Simulation summary

| crystal | symmetry | system | method | remark | electron work function [eV] | measured |
|---|---|---|---|---|---|---|
| TiSi (titanium monosilicide) | Cmmm, orthorhombic | (010) surface plane, 10.5 Å thick | GGA-PBE | - | 3.64 | - |
| HfTiC2 | R-3m, rhombohedral | (11-20) surface plane, 9.6 Å thick | GGA-PBE | - | 3.57 | - |
| HfTiSi2 | P21/m | (010) surface, 9.3 Å film | DFT-LDA | - | 4.01 | - |
| HfTi2N3 | I4/mmm, tetragonal | (110) surface plane, 4.3 Å thick | AM05 | - | 2.02 | - |
| Bi2Sb2Se3Te3 | - | I substituting for Te (site 2 of 3) in a sheet, 1 in 6 | GGA-PBE | doubtful | 4.54 | - |
| IrO2 (iridium oxide) | P42/mnm, tetragonal | (001) surface plane, 4.8 Å thick | GGA-PBE | - | 4.83 | - |
| LiAg2 | P-3m1, trigonal | (0001) surface plane, 6.8 Å thick | GGA-PBE | - | 4.18 | - |
| rock salt cerium monosulfide | - | (110) surface plane, 22.1 Å thick | GGA-PBE | - | 2.44 | CeS (phase not stated): work function = 3.66 eV (1500 K, thermionic emission) |
| TaSi2 (tantalum disilicide) | I4/mmm, tetragonal | (101) surface plane, 9.1 Å thick | r²SCAN | - | 4.86 | TaSi2 (P6222): work function = 4.71 eV (298 K) |
| NiSi2 (nickel disilicide) | Fm-3m, cubic | (110) surface plane, 5.8 Å thick | GGA-PBE | - | 4.99 | NiSi2 (Fm-3m): work function = 5.03 eV |
| LiTaO3 (lithium tantalate) | Cmcm, orthorhombic | (010) surface plane, 7.5 Å thick | GGA-PBEsol | - | 5.38 | - |
| SnGeBi4Se8 | - | Pb at the Bi position (site 3 of 4) in a sheet, with 25% lead | DFT-LDA | doubtful | 5.71 | - |
| L10 iron platinum | P4/mmm, tetragonal | (110) surface plane, 9.5 Å thick | WC | - | 4.81 | - |
| ZrTiN | Cmmm, orthorhombic | (010) surface plane, 7.7 Å thick | GGA-PBE | - | 3.35 | - |
| WMoO6 | Amm2, orthorhombic | 2D sheet, 2 layers thick | DFT-LDA | doubtful | 8.28 | - |
| RuCoSi2 | P21 | (001) surface, 9.1 Å film | r²SCAN | - | 4.45 | - |
| Ca2N (dicalcium nitride) | R-3m, rhombohedral | (11-20) surface plane, 5.3 Å thick | GGA-PBEsol | - | 2.43 | Ca2N (R-3m): work function = 3.5 eV (photoemission) |
| rock salt zirconium carbide | Fm-3m, cubic | (001) surface plane, 14.1 Å thick | GGA-PBE | - | 3.98 | ZrC (Fm-3m): work function = 3.9 eV |
| PdNiGe | P4/nmm, tetragonal | (100) surface plane, 9.0 Å thick | r²SCAN | - | 4.70 | - |
| GaAlSb2 | Cm, monoclinic | (010) surface plane, 8.4 Å thick | WC | - | 4.44 | - |
| InAlNSb | P3m1, trigonal | (11-20) surface plane, 5.8 Å thick | WC | doubtful | 4.70 | - |
| ZrSeTe | - | 2D sheet, biaxial strain ε∥ = -2% | MS2 | - | 5.02 | - |
| HfWC | P3m1, trigonal | (11-20) surface plane, 7.7 Å thick | GGA-PBE | - | 3.49 | - |
| TiMoSe4 | Pmma | sheet, 2 layers | PBE+D3(BJ) | - | 5.55 | - |
| ZnZr2 | I4/mmm, tetragonal | (101) surface plane, 12.6 Å thick | GGA-PBE | - | 3.39 | - |
| CrB-type ZrNi | - | (001) surface plane, 10.2 Å thick | GGA-PBE | - | 3.88 | - |
| HfSi | - | (100) film, about 14 Å thick | GGA-PBE | - | 2.76 | - |
| W2MoSi6 | C222, orthorhombic | (001) surface plane, 19.9 Å thick | DFT-LDA | - | 4.72 | - |
| Au4Ag | R-3m | (10-11) surface, 10.1 Å film | GGA-PBE | - | 4.96 | - |
| MoReNi4 | C2/m, monoclinic | (100) surface plane, 11.5 Å thick | GGA-PBEsol | - | 4.69 | - |
| CoPtAl2 | P4/mmm, tetragonal | (110) surface plane, 4.2 Å thick | DFT-LDA | doubtful | 5.05 | - |
| Ge2PBr | - | Te at the Br position in a sheet, substituted fraction x = 1/8 | GGA-PBEsol | - | 5.35 | - |